{"compound": "Ni2TiO4", "space_group": "Fd-3m", "method": "r2SCAN+U", "bulk modulus [GPa]": 196}
{"compound": "Rh1 W1", "space_group": "Pmma", "method": "DFT-r2SCAN", "bulk modulus [GPa]": 314}
{"compound": "monoclinic Li2SnO3", "space_group": "C2/c", "method": "DFT-r2SCAN", "bulk modulus [GPa]": 99}
{"compound": "N3 Sc1 Y2", "space_group": "Immm", "method": "DFT-r2SCAN", "bulk modulus [GPa]": 180}
{"compound": "Mg4 Mn1 Pd15", "space_group": "P4/mmm", "method": "DFT-r2SCAN", "bulk modulus [GPa]": 146}
{"compound": "As1 Mg2 P3 Si2", "space_group": "C2", "method": "r2SCAN+rVV10", "bulk modulus [GPa]": 77}
{"compound": "Mg1 Pt5 Si1", "space_group": "P4/mmm", "method": "DFT-r2SCAN", "bulk modulus [GPa]": 211}
{"compound": "BaZnInPb2", "space_group": "I4mm", "method": "DFT-r2SCAN", "bulk modulus [GPa]": 40}
{"compound": "Ba2 In1 Sb1 Te5", "space_group": "Pnma", "method": "DFT-r2SCAN", "bulk modulus [GPa]": 30}
{"compound": "Lu2 Mg1 Te4", "space_group": "P2/m", "method": "r2SCAN+rVV10", "bulk modulus [GPa]": 43}
{"compound": "oP10-CrB4", "experiment": "bulk modulus 230 GPa (powder, high-pressure X-ray diffraction)", "method": "r2SCAN+rVV10", "bulk modulus [GPa]": 285}
{"compound": "Bi7 Ru1 S48 Sb24", "space_group": "Cm", "method": "r2SCAN+rVV10", "bulk modulus [GPa]": 32}
{"compound": "Pd4 Ti3", "space_group": "I4/mmm", "method": "DFT-r2SCAN", "bulk modulus [GPa]": 169}
{"compound": "B4 Th1 W1", "space_group": "Cmmm", "method": "r2SCAN+rVV10", "bulk modulus [GPa]": 239}
{"compound": "neodymium iron garnet (Nd3Fe5O12)", "method": "r2SCAN+U", "bulk modulus [GPa]": 160}
{"compound": "Nb2ReOs", "space_group": "Fm-3m", "method": "DFT-r2SCAN", "bulk modulus [GPa]": 283}
{"compound": "Bi2 Sb1 Te3", "space_group": "P-3m1", "method": "r2SCAN+rVV10", "bulk modulus [GPa]": 32}
{"compound": "Ti3MoB4", "space_group": "Pm", "method": "DFT-r2SCAN", "bulk modulus [GPa]": 243}
{"compound": "Al15 As8 Au1 Bi8", "space_group": "C2", "method": "r2SCAN+rVV10", "bulk modulus [GPa]": 59}
{"compound": "S2 Se3 Y4", "space_group": "C2/m", "method": "DFT-PBEsol", "bulk modulus [GPa]": 60}
{"compound": "Mn1 Pt5", "space_group": "C2/m", "method": "DFT-r2SCAN", "bulk modulus [GPa]": 237}
{"compound": "CdZnTeSe", "space_group": "R3m", "method": "r2SCAN+rVV10", "bulk modulus [GPa]": 50}
{"compound": "Cu6 Mo1 O8", "space_group": "Pm-3", "method": "DFT-r2SCAN", "bulk modulus [GPa]": 168}
{"compound": "AuCu3-type LaSn3", "experiment": "bulk modulus 51.5 GPa (295 K, from elastic constants of the neutron phonon dispersion)", "method": "DFT-r2SCAN", "bulk modulus [GPa]": 59}
{"compound": "Cu8 In7 Mg16 Pd1 Se32", "space_group": "P1", "method": "r2SCAN+rVV10", "bulk modulus [GPa]": 55}
{"compound": "fersmite (CaNb2O6)", "method": "DFT-r2SCAN", "bulk modulus [GPa]": 108}
{"compound": "V2RhC", "space_group": "P63/mmc", "method": "DFT-r2SCAN", "bulk modulus [GPa]": 259}
{"compound": "Ag1 Hg2 In1 S4", "space_group": "Cm", "method": "r2SCAN+rVV10", "bulk modulus [GPa]": 56}
{"compound": "Se2 Sn1", "space_group": "I4/mcm", "method": "r2SCAN+rVV10", "bulk modulus [GPa]": 54}
{"compound": "Ba16 Mo8 O48 Sc7 V1", "space_group": "I4/mmm", "method": "r2SCAN+U", "bulk modulus [GPa]": 158}
{"compound": "CoPd3Si8", "space_group": "Pm-3m", "method": "DFT-PBEsol", "bulk modulus [GPa]": 148}
{"compound": "Mn2VGa", "space_group": "Fm-3m", "method": "DFT-r2SCAN", "bulk modulus [GPa]": 103}